Calculated properties

[GGA-PBEsol] anti-Ruddlesden-Popper Ca4Sb2O, (001)-plane biaxial strain: +1.6%, cell clamped out of plane: mh* (harmonic average over directions) = 0.298 m_e, E(ε) − E(0) = 4.873 meV per atom, avg. in-plane stress (+ = tension) = 1.990 GPa
[GGA-PBEsol] Lu (P63/mmc), at 2 GPa: c-axis resistivity–mean free path product = 5.673 10⁻¹⁶ Ω m²
[GGA-PBE] SrSnTi2Se6 (P4/mmm), 3 GPa (remark: doubtful): DOS within ~0.2 eV of EF = 0.352 states/eV per atom
[GGA-PBE] Co2CSe (Pmn21): cell volume per atom = 12.0 Å³/atom
[PET-OMat-S (machine-learned potential)] WTi3C4 (R-3m), (0001) biaxial strain, ε = +1%: E(ε) − E(0) = 3.519 meV per atom, avg. in-plane stress (+ = tension) = 5.464 GPa
[GGA-PBE] Ga4Al2PAs5 (P3m1) (remark: doubtful: it includes the strain energy of another functional's geometry): formation energy = -0.38 eV/atom
[HSE06 hybrid DFT] Sc5GaN6 (P4/mmm), (001) biaxial strain, ε = +2%: calculated Eg = 1.09 eV
[r2SCAN meta-GGA] Ba3ZrTi2O9 (Amm2): conduction-band effective mass = 0.85 m_e
[WC] Ge3Hf3N8 (Pm): cell volume per atom = 14.3 Å³/atom
[GGA-PBE] HfTa2Nb4N7 (Cm), (001) biaxial strain, ε = +1%: DOS within ~0.4 eV of EF = 0.376 states/eV per atom, E(ε) − E(0) = 3.268 meV per atom, avg. in-plane stress (+ = tension) = 4.860 GPa
[r2SCAN meta-GGA] B2 MgPd, +3% uniaxial strain parallel to [001] (remark: without LO-TO splitting): highest optical phonon frequency at Γ = 252 cm⁻¹
[SevenNet-0 (machine-learned potential)] ordered W0.5Mo0.5N (P3m1), (11-20) biaxial strain, ε = -0.75%: cell volume per atom = 11.9 Å³/atom
[PBE+D3] aluminium nitride, (11-20) biaxial strain, ε = +0.8%: calculated lowest direct bandgap = 4.178 eV; vs lab value: unstrained AlN (adamantine, P63mc): band gap 6.2 eV (300 K)
[GGA-PBE] indium(II) selenide, isolated sheet, uniaxial strain εyy = -1.2%, y in-plane and ⊥ shortest lattice vector: valence band maximum below the vacuum level = 5.97 eV
[LDA (VWN)] moly disulfide, isolated sheet, biaxial in-plane strain ε = +0.8%: calculated lowest direct bandgap = 1.715 eV
[GGA-PBE] MgTiO3 (C2/m): d_min(Mg–first shell) = 1.945 angstrom, longest Mg–neighbour distance in the first coordination sphere = 1.995 angstrom
[SevenNet-l3i5+D3(BJ) (machine-learned potential)] WS2 (P63/mmc): cell volume per atom = 17.5 Å³/atom; vs lab value: volume 17.68 Å³/atom (diffraction)
[HSE06@PBE] SnGeSeTe, isolated sheet, uniaxial strain of -0.8% parallel to the shortest primitive vector: calculated lowest direct bandgap = 1.007 eV
[GGA-PBEsol] ordered Si2.5Ge0.5C2 (Cm), (001) biaxial strain, ε = +2.4%: cell parameter a = 11.05 angstrom, unit cell dimension b = 3.233 angstrom, lattice parameter c = 8.025 angstrom, crystallographic density Dx = 3.511 g/cm3, mean distance to the closest neighbouring atom = 1.960 angstrom, d_min(Ge–first shell) = 2.302 angstrom
[PET-MAD-S 1.6 (machine-learned potential)] GaGe (P63/mmc): formation energy = 0.25 eV/atom
[GGA-PBEsol] gamma-dimagnesium silicate: conduction-band effective mass = 0.38 m_e
[HSE06@PBE] ordered Ge0.5Sn0.5O (Pma2): calculated Eg = 2.64 eV
[GGA-PBE] ScAgC2 (P4/nmm), 6 GPa: cell parameter a = 3.564 angstrom, lattice parameter c = 7.818 angstrom, crystallographic density Dx = 5.913 g/cm3, mean distance to the closest neighbouring atom = 1.794 angstrom, d_min(Ag–first shell) = 2.385 angstrom, longest Ag–neighbour distance in the first coordination sphere = 2.520 angstrom
[rev-vdW-DF2] WMoP2Br2 (P-6m2), 2 GPa: cell parameter a = 3.199 angstrom, lattice parameter c = 12.26 angstrom, crystallographic density Dx = 7.667 g/cm3, mean distance to the closest neighbouring atom = 2.543 angstrom, d_min(P–first shell) = 2.451 angstrom, longest P–neighbour distance in the first coordination sphere = 2.451 angstrom
[MACE-MPA-0 (machine-learned potential)] Li3Co2NbO6 (C2/m): bulk modulus K = 108 GPa
[GGA-PBE] TiHfC2 (P4/mmm): bulk resistivity × MFP, basal plane = 26.09 10⁻¹⁶ Ω m², c-axis resistivity–mean free path product = 24.32 10⁻¹⁶ Ω m², VRH Poisson's ratio = 0.203, longitudinal sound velocity vl (polycrystalline) = 7.243 km s⁻¹, speed of sound (shear waves, polycrystal) = 4.421 km s⁻¹, elastic Debye temperature θD = 644.5 K
[GGA-PBE] FeNiP (Pm), (010) biaxial strain, ε = -2%: longest Fe–neighbour distance in the first coordination sphere = 2.711 angstrom, strain perpendicular to the (010) plane = 2.167 %
[GGA-PBE] Ta4NbCrC4 (C2/m): ⟨dNN⟩ (Cr site, 6-fold coordination) = 2.188 angstrom
[PET-OMAD-S (machine-learned potential)] InAl2N2As (I-4m2): bulk modulus K = 118 GPa
[GGA-PBE] WVN2 (P4/mmm): crystallographic density Dx = 11.29 g/cm3, mean distance to the closest neighbouring atom = 2.120 angstrom, cell parameter a = 3.020 angstrom, lattice parameter c = 4.240 angstrom, ⟨dNN⟩ (W site, 6-fold coordination) = 2.130 angstrom
[PET-OMat-S (machine-learned potential)] B2 LiHg, -0.75% uniaxial strain parallel to [110]: lowest Γ-point phonon frequency excluding acoustic modes (imaginary reported as negative) = 241.7 cm⁻¹
[MACE-MPA-0 (machine-learned potential)] Zn2InGa3O8 (R-3m): Hill shear modulus = 69.00 GPa, Young's modulus (Voigt–Reuss–Hill average) = 180.8 GPa, single-crystal elastic constant C11 = 262.3 GPa, single-crystal elastic constant C12 = 114.9 GPa, single-crystal elastic constant C13 = 97.30 GPa, single-crystal elastic constant C33 = 285.7 GPa